Calculated properties

We ran DFT-PBE on the AlInN2 (11-20) surface (space group R3m) (8.2 Å thick layer) and found that its calculated minimum direct band gap is 0.898 eV. In experiments on Al0.5In0.5N (alloy, wurtzite, P63mc), the optical gap is 2.56 eV (film, sputtered on sapphire, degenerate n-type 10^20-10^21 cm-3, Burstein-Moss shifted).
We ran PW91 on the MgZnSe2 (11-20) surface (space group P3m1) (8.3 Å thick layer) and found that its calculated minimum direct band gap is 2.351 eV.
We ran DFT-HSE06 on β-gallium selenide (space group P63/mmc) and found that its calculated minimum direct band gap is 1.718 eV. In experiments on it, the smallest direct gap is 1.97 eV (powder, diffuse reflectance).
When the ferroelectric sodium nitrite (110) surface (12.1 Å thick layer) is calculated with DFT-PBE, the calculated minimum direct band gap is 2.443 eV. When bulk NaNO2 (Imm2) is measured, the optical gap is 3.14 eV (293.15 K, optical absorption edge).
When a (001) film of ZrO2 (about 8 Å thick, with Sn for the outermost Zr) is calculated with HSE06@PBE, the calculated minimum direct band gap is 3.263 eV.
We ran DFT-PBEsol on the silver copper sulfide (010) surface (space group Cmcm) (10.1 Å thick layer) and found that its calculated minimum direct band gap is 0.826 eV. When bulk AgCuS (room-temperature orthorhombic (beta), Cmc21) is measured, the band gap is 0.9 eV (optical diffuse reflectance).
When the ScAl3N4 (11-20) surface (space group P3m1) (6.4 Å thick layer) is calculated with DFT-HSE06, the calculated minimum direct band gap is 3.700 eV.
When the (001) surface of In2O3 (space group C2/c) (10.6 Å film) is calculated with DFT-PBEsol, the calculated minimum direct band gap is 1.378 eV. In the lab, bulk In2O3 (Ia-3) shows a band gap of 2.6 eV.
When the zinc-blende gallium arsenide (110) surface (space group F-43m) (6.0 Å thick layer) is calculated with HSE06@PBE, the calculated minimum direct band gap is 1.540 eV. Experiment gives bulk GaAs (sphalerite, F-43m) a band gap of 1.42 eV (298 K).
When trirutile magnesium antimonate is calculated with HSEsol, the calculated minimum direct band gap is 3.055 eV. When it is measured, the optical gap is 4.3 eV (powder, optical).
We ran PBE+D3 on theta-alumina and found that its calculated minimum direct band gap is 4.830 eV. In the lab, Al2O3 (α, R-3c) shows a band gap of 8.7 eV (single crystal).
We ran DFT-PBEsol on β-tin nitride (remark: doubtful: the gap is so narrow that the bands may be crossed or inverted) and found that its calculated minimum direct band gap is 0.102 eV. In experiments on Sn3N4 (γ, spinel, Fd-3m), the band gap is 1.55 eV.
We ran DFT-PBEsol on the (001) surface of YNbO4 (space group P2/c) (5.3 Å film) and found that its calculated minimum direct band gap is 4.097 eV. Experimentally, bulk YNbO4 (monoclinic fergusonite, C2/c) has a band gap of 4.56 eV (powder, 300 K, diffuse reflectance).
When α-gallium germanium telluride is calculated with PBE+D3(BJ) (remark: doubtful: the gap is so narrow that the bands may be crossed or inverted), the calculated minimum direct band gap is 0.024 eV.
We ran HSE06@PBE on SiGeO4 (space group Cmmm) and found that its calculated minimum direct band gap is 4.527 eV.
When the Ga3PSb2 (010) surface (space group Imm2) (12.7 Å thick layer) is calculated with DFT-PBE, the calculated minimum direct band gap is 0.343 eV.
We ran DFT-PBE on the (0001) surface of Sr3GaN3 (space group P63/m) (5.4 Å film) and found that its calculated minimum direct band gap is 0.939 eV.
When the (100) surface of TlGaSe2 (space group I4/mcm) (11.7 Å film) is calculated with HSE06@PBE, the calculated minimum direct band gap is 1.049 eV.
We ran AM05 on zinc-blende SiGe (space group F-43m) and found that its calculated minimum direct band gap is 1.898 eV.
We ran HSE06@PBE on the (100) surface of Li2PbGeS4 (space group I-42m) (9.7 Å film) and found that its calculated minimum direct band gap is 2.870 eV.
When WSTe (space group R3m) is calculated with PBE0@PBE, the calculated minimum direct band gap is 2.605 eV.
When the NaCl-type lithium hydride (001) surface (16.1 Å thick layer) is calculated with PBEsol+D3(BJ), the calculated minimum direct band gap is 2.333 eV.
We ran PBE+D4 on the Mg3STe2 (11-20) surface (space group P3m1) (4.4 Å thick layer) and found that its calculated minimum direct band gap is 2.665 eV.
We ran PBE+D3(BJ) on SnZnSe2 (space group R3m) and found that its calculated minimum direct band gap is 0.544 eV.
When a free-standing 2D crystal of Sn2S3Se (space group Cm) (2 monolayers) is calculated with PBEsol+D3(BJ), the calculated minimum direct band gap is 0.989 eV.
We ran HSE06@PBE on the In2PAs (11-20) surface (space group P3m1) (8.4 Å thick layer) and found that its calculated minimum direct band gap is 1.894 eV.
We ran HSE06@PBE on a (100) surface slab of magnesium fluoride (roughly 9 Å in thickness, outermost F sites occupied by H) and found that its calculated minimum direct band gap is 6.397 eV.
We ran DFT-PBEsol on the (010) surface of MgLa2TiO6 (space group P21/c) (5.6 Å film) and found that its calculated minimum direct band gap is 3.451 eV.
When the LiYNCl (11-20) surface (space group R3m) (7.0 Å thick layer) is calculated with HSE06@PBE, the calculated minimum direct band gap is 2.900 eV.
We ran HSE06@PBE on the hafnium silicate (001) surface (space group P21/c) (7.5 Å thick layer) and found that its calculated minimum direct band gap is 4.931 eV.
When a free-standing 2D crystal of tetradymite-type Sb2SeTe2 (3 monolayers) is calculated with rSCAN, the calculated minimum direct band gap is 0.345 eV. Experimentally, bulk Sb2SeTe2 (R-3m) has a band gap of 0.34 eV (296 K, optical transmission).
When the hafnium titanate (001) surface (space group P2/c) (10.1 Å thick layer) is calculated with DFT-PBE, the calculated minimum direct band gap is 2.251 eV.